{"compound": "PtAl3", "space_group": "P63/mmc, #194", "method": "r2SCAN", "average volume per atom [A^3/atom]": 15.8}
{"compound": "SrAu", "space_group": "Cmcm, #63", "method": "PBE", "average volume per atom [A^3/atom]": 30.2, "measured": "SrAu (P21/m): volume 29.10 Å³/atom (diffraction)"}
{"compound": "Zr3Ti2Si3", "space_group": "P63/mcm, #193", "method": "r2SCAN", "average volume per atom [A^3/atom]": 17.5}
{"compound": "CsVTeO6", "space_group": "P3", "method": "r2SCAN+U", "average volume per atom [A^3/atom]": 17.1}
{"compound": "Sc4Sn3O12", "space_group": "P-1, #2", "method": "r2SCAN", "average volume per atom [A^3/atom]": 11.6}
{"compound": "CsKMg2F6", "space_group": "P4/mmm", "method": "r2SCAN", "average volume per atom [A^3/atom]": 13.6}
{"compound": "TaSiAs", "space_group": "P4/nmm", "method": "r2SCAN+rVV10", "average volume per atom [A^3/atom]": 16.0, "measured": "volume 16.03 Å³/atom (diffraction)"}
{"compound": "anatase titanium(IV) oxide", "method": "r2SCAN", "average volume per atom [A^3/atom]": 11.4, "measured": "volume 11.36 Å³/atom (diffraction)"}
{"compound": "Pb7PtI16", "space_group": "P-1, #2", "method": "rev-vdW-DF2", "average volume per atom [A^3/atom]": 41.9}
{"compound": "CaYSi4N7", "space_group": "P63", "method": "r2SCAN", "average volume per atom [A^3/atom]": 11.6}
{"compound": "NdIrGe2", "space_group": "Immm, #71", "method": "r2SCAN", "average volume per atom [A^3/atom]": 19.9}
{"compound": "Li2MgPt", "space_group": "Fm-3m", "method": "PBE", "average volume per atom [A^3/atom]": 14.8}
{"compound": "hafnium titanate (HfTiO4)", "space_group": "Cmm2, #35", "method": "r2SCAN", "average volume per atom [A^3/atom]": 11.6}
{"compound": "NaYTe2", "space_group": "R-3m, #166", "method": "r2SCAN", "average volume per atom [A^3/atom]": 31.8}
{"compound": "KNa3Th2P4", "space_group": "P-3m1, #164", "method": "r2SCAN+rVV10", "average volume per atom [A^3/atom]": 25.4}
{"compound": "Cs2BaW2O8", "space_group": "R-3m, #166", "method": "r2SCAN", "average volume per atom [A^3/atom]": 20.0}
{"compound": "La7Sn3C2", "space_group": "I4/mmm", "method": "r2SCAN", "average volume per atom [A^3/atom]": 30.2}
{"compound": "Cs2GeI4", "space_group": "I4/mmm, #139", "method": "optB86b-vdW", "average volume per atom [A^3/atom]": 46.0}
{"compound": "LaTh3N5", "space_group": "Cm, #8", "method": "r2SCAN", "average volume per atom [A^3/atom]": 19.1}
{"compound": "Na2SrAgH5", "space_group": "I4/mcm, #140", "method": "r2SCAN", "average volume per atom [A^3/atom]": 13.3}
{"compound": "KAgF2", "space_group": "R-3m", "method": "r2SCAN", "average volume per atom [A^3/atom]": 16.6}
{"compound": "NiPdO4", "space_group": "P2/c", "method": "r2SCAN", "average volume per atom [A^3/atom]": 11.1}
{"compound": "NpSe2", "space_group": "P4/nmm", "method": "r2SCAN", "average volume per atom [A^3/atom]": 24.2}
{"compound": "Ti6Sn2C5", "space_group": "R-3m, #166", "method": "r2SCAN", "average volume per atom [A^3/atom]": 12.8}